Simulation summary

antimony sulfochloride [P21/m, No. 11] by r²SCAN+D4 => ΔHf -0.6 eV atom⁻¹
Rb2(NO2)Cl [Amm2, No. 38] by r²SCAN+rVV10 => computed VBM–CBM gap 3.0 eV
chromium sulfide bromide [P42/mmc, No. 131] by hybrid DFT (HSE06) => computed minimum vertical gap between the valence and conduction bands 1.39 eV; vs measured: CrSBr (Pmmn): optical gap = 1.34 eV (295 K, exciton resonance from polarised reflectance)
Li2GaAlO4 [Pc, No. 7] by G0W0 with the Bethe-Salpeter equation (from r²SCAN) => computed optical energy gap from BSE on top of G0W0 6.83 eV, lowest direct exciton energy (G0W0+BSE) 6.83 eV, computed electron–hole binding energy counted in the optical gap E_opt 0.65 eV